## Ti4Mo3Zn [Im-3m]
isotropic Eliashberg theory in PBEsol results
superconducting critical temperature Tc from the isotropic Eliashberg equations: 11.6 K

## Th-Sc compound Th2Sc [I4/mmm, #139]
isotropic Eliashberg theory in PBEsol results
superconducting critical temperature Tc from the isotropic Eliashberg equations: 1.4 K

## CaTl3 [Pm-3m]
isotropic Eliashberg theory in PBEsol results
superconducting critical temperature Tc from the isotropic Eliashberg equations: 1.9 K
lab value: superconducting temperature = 2 K

## TlCu2Se2 (thallium copper selenide) [I4/mmm, #139]
isotropic Eliashberg theory in r²SCAN results
superconducting critical temperature Tc from the isotropic Eliashberg equations: 0.0 K

## Y4GeS3 [R-3m, #166]
isotropic Eliashberg theory in PBEsol results
superconducting critical temperature Tc from the isotropic Eliashberg equations: 0.0 K

## BaGe (barium germanide) [Cmcm, #63]
isotropic Eliashberg theory in PBEsol results
superconducting critical temperature Tc from the isotropic Eliashberg equations: 0.0 K

## K-Hg compound KHg2 [Imma, #74]
isotropic Eliashberg theory in PBEsol results
superconducting critical temperature Tc from the isotropic Eliashberg equations: 1.7 K
lab value: superconducting temperature = 1.2 K

## Sc3InO (scandium indium oxide) [Pm-3m, #221]
isotropic Eliashberg theory in PBEsol results
superconducting critical temperature Tc from the isotropic Eliashberg equations: 0.0 K

## CaZnSi [P63/mmc]
isotropic Eliashberg theory in PBEsol results
superconducting critical temperature Tc from the isotropic Eliashberg equations: 0.0 K

## ordered Ba0.75Sr0.25Sn0.75Si0.25 [Amm2, #38]
isotropic Eliashberg theory in PBEsol results
superconducting critical temperature Tc from the isotropic Eliashberg equations: 0.0 K

## IrLaSi2P [I4mm, #107]
isotropic Eliashberg theory in r²SCAN results
superconducting critical temperature Tc from the isotropic Eliashberg equations: 1.8 K

## C14 LuMg2 [P63/mmc]
isotropic Eliashberg theory in PBEsol results
superconducting critical temperature Tc from the isotropic Eliashberg equations: 0.1 K

## SrLa3Te2 (strontium lanthanum telluride) [I4mm, #107]
isotropic Eliashberg theory in PBEsol results
superconducting critical temperature Tc from the isotropic Eliashberg equations: 1.2 K

## NiSi (nickel silicide) [Pmmn, #59]
isotropic Eliashberg theory in PBEsol results
superconducting critical temperature Tc from the isotropic Eliashberg equations: 0.0 K

## Ru2ZrGa [Fm-3m]
isotropic Eliashberg theory in PBEsol results
superconducting critical temperature Tc from the isotropic Eliashberg equations: 0.6 K

## Ta-Hg-Pb-Bi compound TaHgPbBi [P4/nmm, #129]
isotropic Eliashberg theory in PBEsol results
superconducting critical temperature Tc from the isotropic Eliashberg equations: 3.5 K

## Li2Ca [Fd-3m]
isotropic Eliashberg theory in PBEsol results
superconducting critical temperature Tc from the isotropic Eliashberg equations: 0.0 K

## LiTi2Zn2Al [P4/mmm]
isotropic Eliashberg theory in PBEsol results
superconducting critical temperature Tc from the isotropic Eliashberg equations: 0.0 K

## LiNb2Se4 (lithium niobium selenide) [P-3m1, #164]
isotropic Eliashberg theory in r²SCAN results
superconducting critical temperature Tc from the isotropic Eliashberg equations: 8.5 K

## orthorhombic OsB2 [Pmmn]
isotropic Eliashberg theory in PBEsol results
superconducting critical temperature Tc from the isotropic Eliashberg equations: 1.0 K
lab value: superconducting temperature = 2.1 K (by heat capacity, on a single crystal)

## ThPd2Ge2 (thorium palladium germanide) [P4/nmm, #129]
isotropic Eliashberg theory in r²SCAN results
superconducting critical temperature Tc from the isotropic Eliashberg equations: 0.5 K

## Li2CuSi (lithium copper silicide) [F-43m, #216]
isotropic Eliashberg theory in PBEsol results
superconducting critical temperature Tc from the isotropic Eliashberg equations: 0.0 K

## WH (tungsten hydride) [P6_3/mmc, #194]
isotropic Eliashberg theory in PBEsol results
superconducting critical temperature Tc from the isotropic Eliashberg equations: 0.5 K

## Ti2CN [P4/mmm, #123]
isotropic Eliashberg theory in PBEsol results
superconducting critical temperature Tc from the isotropic Eliashberg equations: 1.7 K